Relaxed structures from a DFT study of Ge (Fd-3m) with Be on 3.12% of the Ge sites (1.4×10²¹ cm⁻³); periodic array of neutral dopants, at the undoped r2SCAN lattice

They can include metastable forms, forms that only their symmetry keeps from distorting, and reference structures, such as a clean host or a free molecule. Many lattices were held, and may come from another functional.

A doped cell (BeGe31), relaxed in r2SCAN on the undoped crystal's lattice:
{"group": "I-43m", "cell": {"a": 11.353}, "sites": [["Be", "2a", 0, 0, 0], ["Ge", "6b", 0, 0, 0.5], ["Ge", "8c", 0.1156, 0.1156, 0.8844], ["Ge", "24g", 0.0027, 0.2476, 0.7524], ["Ge", "24g", 0.1254, 0.1254, 0.3739]]}
